First-principles data

rocksalt SnSe (No. 225), +1.6% biaxial strain in the (001) plane by DFT-PBEsol => mean atomic volume 26.9 Å³ per atom; vs experimental value: unstrained SnSe (Fm-3m): volume 27.27 Å³/atom (diffraction)
Hf2SnSiO8 (No. 119) by MACE-MPA-0+D3(BJ) (machine-learned potential) => mean atomic volume 12.1 Å³ per atom
YCrO3 (Pm-3m) by DFT-PBEsol (remark: not the ground state) => mean atomic volume 10.7 Å³ per atom
lanthanum ruthenium cadmium boride (LaRu2Cd2B) (No. 123), +3% biaxial strain in the (001) plane by DFT-PBEsol => mean atomic volume 18.5 Å³ per atom
strontium titanium lead oxide (Sr2TiPbO6) (No. 38), at 6 GPa by DFT-PBE => mean atomic volume 13.6 Å³ per atom
NbVW2 intermetallic (No. 10), +2.4% uniaxial strain along [010] by SevenNet-l3i5 (machine-learned potential) => mean atomic volume 16.0 Å³ per atom
In2Ga2PAs3 (No. 160) by GFN1-xTB (tight binding) => mean atomic volume 24.7 Å³ per atom
ordered CuSe0.25Te0.75 (No. 99) by PBE+D3(BJ) => mean atomic volume 20.3 Å³ per atom
potassium silver oxide (KAgO) (No. 139) by DFT-PBE => mean atomic volume 23.1 Å³ per atom; vs experimental value: volume 22.40 Å³/atom (diffraction)
hafnium zirconium molybdenum oxide (HfZrMo2O8) (No. 47) by DFT-PBEsol => mean atomic volume 10.3 Å³ per atom
tetragonal PbTiO3, -1.5% uniaxial strain along [001] by SevenNet-0 (machine-learned potential) => mean atomic volume 14.1 Å³ per atom; vs experimental value: unstrained PbTiO3 (P4mm): volume 12.66 Å³/atom (90 K, diffraction)
AuAg3Sn4 (C2/m) by PET-OMat-S (machine-learned potential) (remark: doubtful: it relaxed to a cell whose proportions differ from the given one's by over 8%) => mean atomic volume 24.0 Å³ per atom
LiPt6Pd intermetallic (No. 123), -1% uniaxial strain along [001] by DFT-PBEsol => mean atomic volume 14.4 Å³ per atom
barium hafnium tin telluride (Ba2HfSnTe6) (No. 164), at 3 GPa by MACE-MPA-0 (machine-learned potential) => mean atomic volume 32.1 Å³ per atom
niobium nitride (Nb4N5) (No. 87) by DFT-PBEsol => mean atomic volume 11.0 Å³ per atom; vs experimental value: volume 11.28 Å³/atom (diffraction)
Fe7CoPtNi5 intermetallic (No. 99) by PET-OMat-S (machine-learned potential) => mean atomic volume 11.5 Å³ per atom
β-In2Se3, +3% biaxial strain in the (0001) plane by PBE+D3(BJ) => mean atomic volume 25.4 Å³ per atom; vs experimental value: unstrained In2Se3 (R-3m): volume 27.85 Å³/atom (diffraction)
cadmium aluminum oxide (CdAl4O7) (No. 15) by DFT-r2SCAN => mean atomic volume 12.2 Å³ per atom
Zn6WTeN8 (No. 6) by DFT-PBE => mean atomic volume 13.0 Å³ per atom
TiW4 intermetallic (No. 69) by DFT-PBEsol => mean atomic volume 15.7 Å³ per atom
cobalt silicide (CoSi) (No. 225) by GFN1-xTB (tight binding) => mean atomic volume 13.0 Å³ per atom
SnSSe (No. 156), +1.6% biaxial strain in the (0001) plane by PBE+D3(BJ) => mean atomic volume 24.5 Å³ per atom
WZ AlAs by CHGNet 0.3.0 (machine-learned potential) => mean atomic volume 23.6 Å³ per atom; vs experimental value: AlAs (F-43m): volume 22.67 Å³/atom (diffraction)
ZrVSiGe (No. 25), +1.2% biaxial strain in the (001) plane by vdW-DF-cx => mean atomic volume 16.4 Å³ per atom